Calculated properties

Compound, Space group, Functional, Mean atomic volume [Å³ per atom], lab value
CsCl-type TmAu, Pm-3m, optB86b-vdW, 21.8, volume 21.80 Å³/atom (diffraction)
hcp Re, P63/mmc, vdW-DF3-opt2, 14.8, volume 14.71 Å³/atom (diffraction)
AlB2-type VB2, P6/mmm, "MACE-MPA-0 (a learned potential that was trained on PBE), at its own relaxed structure and not DFT's", 7.8, "volume 7.93 Å³/atom (295 K, diffraction)"
garnet-type Co₃Al₂Si₃O₁₂, -, RPBE, 9.9, volume 9.41 Å³/atom (diffraction)
double perovskite Cs₂TlAgBr₆, -, HSE06+D3, 33.3, -
beta-Ga₂O₃, -, PBEsol, 10.6, "volume 10.44 Å³/atom (273 K, diffraction)"
ZrNiSn half-Heusler, -, r2SCANh, 18.9, volume 19.04 Å³/atom (diffraction)
LuAg₂, I4/mmm, r2SCAN, 20.1, -
AgBiP₂Se₆, R-3, r2SCAN+D4, 25.9, "volume 25.30 Å³/atom (293 K, diffraction)"
NaCl-type AgF, -, "MACE-MPA-0 (a learned potential that was trained on PBE), at its own relaxed structure and not DFT's", 16.0, volume 14.89 Å³/atom (diffraction)
C40 VSi₂, -, rVV10, 12.9, volume 12.82 Å³/atom (diffraction)
monoclinic As₂Te₃, -, PBE0, 30.5, "volume 28.35 Å³/atom (300 K, diffraction)"
chalcopyrite MgSiP₂, -, revTPSS, 20.9, volume 20.65 Å³/atom (diffraction)
K₂Zn(CN)₄, Fd-3m, BEEF-vdW, 23.5, volume 22.41 Å³/atom (diffraction)
CeSn₃, Pm-3m, r2SCAN, 26.6, volume 26.14 Å³/atom (diffraction)
IrSi₃, P6₃mc, B3LYP, 16.4, volume 13.57 Å³/atom (diffraction)